Calculated properties

crystal  symmetry  system  theory  calculated energy band gap [eV]  measured
HfNb2N  Cmc21  -  r2SCAN  0.0  -
Si5Ge6C  Pm  at 6 GPa  HSE06  0.0  -
C6H2Cl2O4  P21/c  -1% biaxial strain in the (001) plane  HSE06+D3  2.0  -
CuClI  P2₁/m  -  HSE06  0.0  -
zircon ScVO₄  -  +2% biaxial strain in the (001) plane  AM05  2.7  unstrained ScVO4 (I41/amd): optical gap 3.49 eV (77 K, lowest band of the luminescence excitation spectrum)
IrSiP  Pmn21  +1.5% biaxial strain in the (010) plane, other dimensions held  HSEsol  0.6  -
MgPd₂O₃  C2/m  on the lattice of MgNi2O3  r2SCAN  0.0  -
PbCdSn₂SeS₃  Cm  -  HSE06  0.8  -
ZnPb₂SnTe₄  P2/m  -  r2SCAN  0.0  -
C₁₈H₁₂N₄  P1̄  at 1.5 GPa  r2SCAN+rVV10  1.5  -
Ru₂In₃Pb  Fmmm  -  HSE06  0.0  -
C40H24S2  P-1  at 1 GPa  r2SCAN-L  0.7  C40H24S2 (P-1): optical gap 1.81 eV (film, UV-vis absorption onset)